DFT results

Calculations on CsKScBiTe4 [P2/m] with DD-r2SCANH yield a computed bandgap energy of 2.21 eV.

Calculations on Mg2Zn2STe2Se [Pm] with TPSSh yield a computed bandgap energy of 1.73 eV.

Calculations on In3AlN3Sb [P3m1] (on the lattice of In3AlN3As) with r2SCAN yield a computed bandgap energy of 0.00 eV.

Calculations on CsK2I3 [P-3m1] with DD-r2SCANH+SOC yield a computed bandgap energy of 6.21 eV.

With OFR2, we obtain for Lu2PtPd [Fm-3m] a computed bandgap energy of 0.00 eV.

With HISS, we obtain for CdZn4Se5 [R3m] a computed bandgap energy of 2.37 eV. Measurements on Cd0.2Zn0.8Se (alloy, zincblende, F-43m) find a band gap of 2.37 eV (film, 300 K, spectroscopic ellipsometry).

Calculations on BaBiSbO6 [P312] (in the BaBiAsO6 lattice) with HSE06 yield a computed bandgap energy of 3.90 eV.

Calculations on Cu2CdSiS2Te2 [C2] with HSE06 yield a computed bandgap energy of 1.66 eV.

Calculations on RbCsI2S6 [Pm] with HSE06 yield a computed bandgap energy of 2.06 eV.

With BLYP, we obtain for Na2HfSeO6 [R-3] (in the Na2HfTeO6 lattice) a computed bandgap energy of 1.43 eV.

Calculations on Mo2RhC [P63/mmc] with HSEsol+SOC yield a computed bandgap energy of 0.00 eV.

With r2SCAN-L, we obtain for VAuAl [P63/mmc] (remark: not the ground state) a computed bandgap energy of 0.00 eV.

Calculations on CoAs2 [P21/c] (+1% uniaxial strain along [010]) with LC-ωPBE yield a computed bandgap energy of 3.86 eV. In experiments on unstrained CoAs2 (P21/c), the band gap is 0.35 eV (thermal gap, approximate).

With r2SCAN, we obtain for Sc2GaN3 [Immm] ((001) biaxial strain, ε = +2.4%) a computed bandgap energy of 1.27 eV.

Calculations on LiCd2GaS4 [I-42m] with SG4 yield a computed bandgap energy of 1.97 eV.

Calculations on Ge7Si3 [R3m] (+2.4% biaxial strain in the (11-20) plane, other dimensions held) with GFN1-xTB (tight binding) yield a computed bandgap energy of 0.21 eV.